DFT results

Crystal & Symmetry & Case & Theory & Remark & Result & measured \\
\hline
Ta3Mo3Ga2C4 & P3m1 & - & PET-OMat-S (machine-learned potential) & - & bulk elastic modulus 211 GPa & - \\
ordered Mg0.5Zn0.5Te & R3m & - & DFT (PBEsol) & without LO-TO splitting & highest optical phonon frequency at Γ 286 1/cm & - \\
BaPtSb & P-6m2 & - & WC & doubtful & mean carrier speed at the Fermi energy 4.246 10⁵ m/s & - \\
MgCd5S3Te3 & Pm & - & r2SCANh & - & theoretical E_gap 1.61 eV & - \\
Ga2AlN3 & I-4m2 & +3% shear, axes [100] and [001] & CHGNet 0.3.0 (machine-learned potential) & - & strain energy Es 2.900 meV/atom; shearing stress (τ) 2.783 GPa & - \\
TiMoCo4 & F-43m & ε_[111] = +1.5%, uniaxial & MACE-MPA-0 (machine-learned potential) & - & average volume per atom 12.3 A^3/atom & - \\
gallium & Cmce & ε_[010] = -2%, uniaxial & PET-OMat-S (machine-learned potential) & - & minimum optical phonon frequency ω_min at the Γ point (imaginary modes negative) 63.28 1/cm & - \\
InGaPSb & Pm & +1.5% biaxial (001) strain at constant perpendicular cell length & DFT-LDA & - & electronic density of states near the Fermi level (within about 0.2 eV) 0.089 states/eV per atom & - \\
CaF2-type nickel disilicide & - & ε_[111] = -2%, uniaxial & GFN1-xTB (tight binding) & - & average volume per atom 14.9 A^3/atom & unstrained NiSi2 (Fm-3m): volume = 13.17 Å³/atom (diffraction) \\
ordered Mg0.5Cd0.5S & P3m1 & - & DFT (PBEsol) & - & minimum optical phonon frequency ω_min at the Γ point (imaginary modes negative) 59.70 1/cm; relative permittivity εr (electronic contribution, averaged over directions) 5.027; direction-averaged n(0) 2.242 & - \\
HgGeF6 & P4/mmm & - & PBE+D3(BJ) & - & electronic density of states near the Fermi level (within about 0.2 eV) 0.108 states/eV per atom & - \\
PtCu6 & R-3m & -3% equibiaxial strain in (0001) & DFT (PBEsol) & - & electronic density of states near the Fermi level (within about 0.2 eV) 0.315 states/eV per atom; mean in-plane stress (negative in compression) -13.01 GPa & - \\
TiSnS4 & P3m1 & - & PBE+D3(BJ) & - & arithmetic mean of the Voigt and Reuss shear moduli 22.99 GPa; polycrystalline Young's modulus (Hill) 57.78 GPa; C11 136.3 GPa; C12 32.43 GPa; C13 11.71 GPa & - \\
6H-SiC & P63mc & - & DFT (PBEsol) & doubtful: the k-points may have missed a band edge, or a crossing of bands & electron band mass 0.49 m₀ & electron mass = 0.69 m_e (6H) \\
gallium nitride & - & - & DFT (PBEsol) & - & average volume per atom 11.4 A^3/atom & volume = 11.52 Å³/atom (diffraction) \\
Sn2GeSiO8 & Cmmm & ε_[001] = +2.4%, uniaxial & DFT (PBEsol) & - & strain energy Es 6.087 meV/atom; applied uniaxial stress (σ > 0 for tension) 7.792 GPa & - \\
barium nickel tantalate & P-3m1 & - & WC & doubtful & directionally averaged hole effective mass (harmonic mean) 3.986 m₀ & - \\
SrCu2Ga & R-3m & ε_[0001] = +0.5%, uniaxial & r2SCAN meta-GGA & - & average strain perpendicular to the loading direction -0.037 % & - \\
TaW3S2Se6 & Pm & -1.5% uniaxial strain along [001] & r2SCAN meta-GGA & - & electronic density of states near the Fermi level (within about 0.4 eV) 0.236 states/eV per atom & - \\
TaNbAsP & Imm2 & - & LDA+SOC & doubtful: the k-mesh, or the interpolation on it, may be too coarse & electronic density of states near the Fermi level (within about 0.2 eV) 0.147 states/eV per atom & - \\
Mo2S3Se & P3m1 & -1% uniaxial strain along [0001] & PET-MAD-S 1.6+D3(BJ) (machine-learned potential) & - & strain energy Es 0.328 meV/atom; applied uniaxial stress (σ > 0 for tension) -0.598 GPa & - \\
NdTaFe4 & P-3m1 & - & DFT (PBE) & - & average volume per atom 15.1 A^3/atom & - \\
Ga5AlN6 & Cm & -3.6% equibiaxial strain in (001) & SevenNet-l3i5 (machine-learned potential) & - & strain energy Es 31.87 meV/atom; mean in-plane stress (negative in compression) -12.86 GPa & - \\
RuNbO4 & Cmmm & ε_[010] = +2.4%, uniaxial & MACE-MPA-0 (machine-learned potential) & - & strain energy Es 4.820 meV/atom; applied uniaxial stress (σ > 0 for tension) 5.618 GPa & - \\